First-principles data

Within r²SCAN+rVV10, Mo2NbReS8 (P3m1) ((0001) in-plane biaxial strain of -1.5%) is found to have a density of states within about 0.4 eV of the Fermi level of 0.332 states/eV per atom and a spin polarisation near the Fermi level of 27.00 %. Within rVV10, In$_2$Sc$_4$N$_3$Sb$_3$ (P3m1, No. 156) is found to have a density of states within about 0.4 eV of the Fermi level of 0.458 states/eV per atom. Within PBE, Co2PtO4 (Imma) (remark: not the ground state) is found to have a density of states within about 0.4 eV of the Fermi level of 0.663 states/eV per atom, a spin polarisation near the Fermi level of -58.34 % and a largest spin moment on one atom of 2.389 μB. SnCdO$_2$ (P4mm, No. 99) was studied in PBEsol (remark: doubtful: the average over energy may be far from the value at the Fermi level itself, and can even change the other way), where its density of states within about 0.4 eV of the Fermi level equals 0.305 states/eV per atom. Within PBEsol, Al$_3$Te$_4$ (Fd$\bar{3}$m, No. 227) is found to have a density of states within about 0.4 eV of the Fermi level of 0.267 states/eV per atom. CrSi (P6$_3$/mmc, No. 194) (ferromagnetic) was studied in PBEsol, where its density of states within about 0.4 eV of the Fermi level equals 0.771 states/eV per atom, its spin polarisation near the Fermi level equals 36.36 % and its largest spin moment on one atom equals 1.784 μB. Within r²SCAN+D3(BJ), TaWMo$_2$Se$_8$ (Pmm2, No. 25) (+0.75% (010) biaxial strain) is found to have a density of states within about 0.4 eV of the Fermi level of 0.224 states/eV per atom, an energy relative to the unstrained cell of 1.526 meV/atom and a mean in-plane stress, positive in tension of 1.639 GPa. CrWFe$_2$Ga$_4$Ge$_4$ (I$\bar{4}$2m, No. 121) was studied in r²SCAN, where its density of states within about 0.4 eV of the Fermi level equals 0.346 states/eV per atom, its spin polarisation near the Fermi level equals -23.02 % and its largest spin moment on one atom equals 2.215 μB. Within LDA, C14 ScFe$_2$ (P6$_3$/mmc, No. 194) ((0001) biaxial strain, ε$_∥$ = +2%, ε$_⊥$ = 0) is found to have a density of states within about 0.4 eV of the Fermi level of 1.109 states/eV per atom, a spin polarisation near the Fermi level of -1.29 % and a largest spin moment on one atom of 1.381 μB. skutterudite EuOs$_4$Sb$_{12}$ (+3% [111] uniaxial strain) was studied in r²SCAN (remark: doubtful), where its density of states within about 0.4 eV of the Fermi level equals 0.527 states/eV per atom and its spin polarisation near the Fermi level equals 31.12 %. Within LDA (VWN), Co3Te4 (Fd-3m) (+3% biaxial strain in the (001) plane) is found to have a density of states within about 0.4 eV of the Fermi level of 0.707 states/eV per atom and a largest spin moment on one atom of 0.000 μB. ScMn$_6$Ge$_6$ (P6/mmm, No. 191) (+3% [1$\bar{1}$00] uniaxial strain) was studied in PBEsol, where its density of states within about 0.4 eV of the Fermi level equals 0.557 states/eV per atom, its spin polarisation near the Fermi level equals 3.15 % and its largest spin moment on one atom equals 2.065 μB. When unstrained ScMn6Ge6 (P6/mmm) is measured, the ordered moment is 2.12 μB (for Mn, 1.5 K, neutron powder diffraction). Cu$_6$Al$_5$ (C2/c, No. 15) (+2% (001) biaxial strain) was studied in LDA, where its density of states within about 0.4 eV of the Fermi level equals 0.332 states/eV per atom. Within r²SCAN, Ta$_2$Nb$_2$ZrMoN$_6$ (P$\bar{6}$, No. 174) (using the Ta$_2$Nb$_2$VMoN$_6$ cell parameters) is found to have a density of states within about 0.4 eV of the Fermi level of 0.108 states/eV per atom. MgFe$_3$Se$_4$ (P$\bar{4}$m2, No. 115) (ferromagnetic) was studied in PW91, where its density of states within about 0.4 eV of the Fermi level equals 0.820 states/eV per atom, its spin polarisation near the Fermi level equals -35.28 % and its largest spin moment on one atom equals 2.971 μB. Mn3Cu3HgAl5 (P4mm) was studied in WC, where its density of states within about 0.4 eV of the Fermi level equals 0.494 states/eV per atom, its spin polarisation near the Fermi level equals -26.91 % and its largest spin moment on one atom equals 2.655 μB.